When monoclinic Pb3C2Ge [Cm, No. 8] is calculated with MACE-MPA-0 (machine-learned potential), the lowest Γ-point phonon frequency excluding acoustic modes (imaginary reported as negative) is 29.86 cm⁻¹.
When rhombohedral lanthanum aluminum gallium oxide LaAl2GaO6 [R3, No. 146] is calculated with MACE-MPA-0 (machine-learned potential), the C44 is 62.32 GPa, the Poisson's ratio νH in the Hill approximation is 0.307, the vL (polycrystal) is 7.187 km/s, the transverse elastic wave velocity in the polycrystal is 3.791 km/s and the θD^el is 572.6 K.
We ran rev-vdW-DF2 on hexagonal Al2B2N3As [P-6m2, No. 187] and found that its calculated Eg^dir is 0.626 eV.
When PrFe4Si2 [Pnma] is calculated with DFT-PBE (remark: 4f levels left out), the calculated gap between occupied and unoccupied bands at the sampled k-points (may overestimate the band gap, reported as 0 below 0.1 eV) is 0.00 eV.
When CrCuHgZn [P4mm] (at 8 GPa) is calculated with DFT-PBE, the density of states within about 0.2 eV of the Fermi energy is 0.472 states/eV per atom, the ⟨vF⟩ is 5.309 10⁵ m/s, the spin polarization around the Fermi energy is -18.17 % and the maximum spin magnetic moment on a single atom is 2.994 μB.
We ran rigid-ion Morse (force field) on rutile SnO2 [P4_2/mnm, No. 136] (ε_biax = +1% in the (001) plane) and found that its ΔE vs. the undeformed cell is 3.027 meV atom⁻¹ and its ⟨σ∥⟩ (tension positive) is 3.966 GPa.
When LiBiSn2O6 [R3] (at 6 GPa) is calculated with DFT-PBEsol, the relative change in volume ΔV/V0 is -4.499 %.
We ran DFT-PBE on orthorhombic hafnium tungsten oxide HfWO4 [Cmmm, No. 65] (-2% [001] uniaxial strain) and found that its density of states within about 0.2 eV of the Fermi energy is 0.695 states/eV per atom, its ΔE vs. the undeformed cell is 2.731 meV atom⁻¹ and its tension-positive uniaxial stress is -3.900 GPa.
When cubic intermetallic CoCuAl [F-43m, No. 216] is calculated with DFT-PBE, the heat of formation is 0.21 eV/atom.
We ran rev-vdW-DF2 on monoclinic HfPtS2Te2 [Pm, No. 6] (ε_biax = +1% in the (001) plane) and found that its mean atomic volume is 24.2 Å³/atom.
When tetragonal magnesium lanthanum oxide MgLa2O4 [I4/mmm, No. 139] (sheared by +0.75% between the [110] and [001] axes) is calculated with DFT (LDA) (remark: doubtful), the mh* (harmonic average over directions) is 1.789 mₑ.
We ran MACE-MPA-0 (machine-learned potential) on cubic intermetallic NiSc [Pm-3m, No. 221] (ε_biax = -1.5% in the (001) plane) and found that its lowest Γ-point phonon frequency excluding acoustic modes (imaginary reported as negative) is 176.2 cm⁻¹.
When 2H-WSe2 (ε_biax = -1.6% in the (0001) plane) is calculated with PET-OMAD-S+D3(BJ) (machine-learned potential), the mean atomic volume is 18.4 Å³/atom. Measurements on unstrained WSe2 (P63/mmc) find a volume of 20.15 Å³/atom (diffraction).
We ran revTPSS on triclinic intermetallic IrCu [P-1, No. 2] and found that its density of states within about 0.2 eV of the Fermi energy is 1.230 states/eV per atom.
We ran DFT-PBE on monoclinic indium gallium aluminum nitride InGa4Al3N8 [Cm, No. 8] (+3% [001] uniaxial strain) and found that its calculated electronic band gap is 1.56 eV.
We ran DFT-r2SCAN on monoclinic beryllium cobalt oxide Be5CoO6 [Cm, No. 8] (remark: not the ground state) and found that its net spin moment is 0.25 μ_B/atom.
When hexagonal NbTa2CN2 [P-6m2, No. 187] (lattice parameters set to NbW2CN2 values) is calculated with DFT-PBEsol, the ρ0λ along c is 31.60 10⁻¹⁶ Ω m².
When monoclinic cadmium tin oxide Cd2Sn3O8 [C2/m, No. 12] is calculated with MACE-MPA-0 (machine-learned potential), the mean atomic volume is 14.2 Å³/atom.
When GeSi2O6 [C2] (+2.4% uniaxial strain along [001], other dimensions held) is calculated with DFT (LDA), the calculated Eg^dir is 4.687 eV.
When chalcopyrite BeSiAs2 is calculated with MS2 (remark: doubtful), the me* is 0.32 mₑ.
When tetragonal scandium tantalum oxide ScTaO4 [P-4m2, No. 115] (at p = 4 GPa) is calculated with DFT-PBE, the mean atomic volume is 10.5 Å³/atom.
When monoclinic Cd10SSe9 [Cm, No. 8] is calculated with DFT-PBEsol, the shortest bond length from S to its first coordination sphere is 2.532 Å and the longest S bond length in the first coordination shell is 2.561 Å.
We ran PET-OMat-S (machine-learned potential) on VW2CN2 [P3m1] and found that its heat of formation is -0.50 eV/atom.
When cubic perovskite SrNbO3 [Pm-3m] is calculated with DFT-PBEsol, the mean atomic volume is 13.3 Å³/atom. As measured, SrNbO3 (Pnma) has a volume of 13.07 Å³/atom (diffraction).